Calculated properties

Task: estimate the PET-OMat-S (machine-learned potential) result for Sm2NiZnO6 (space group C2/m).
Answer: mean atomic volume 11.4 A^3/atom

Task: estimate the GGA-PBEsol result for monoclinic BaTi2O5 (barium dititanate) (space group C2/m) (under an applied pressure of 8 GPa).
Answer: mean atomic volume 11.9 A^3/atom
In the lab, BaTi2O5 (C2/m) at ambient pressure shows a volume of 12.68 Å³/atom (diffraction).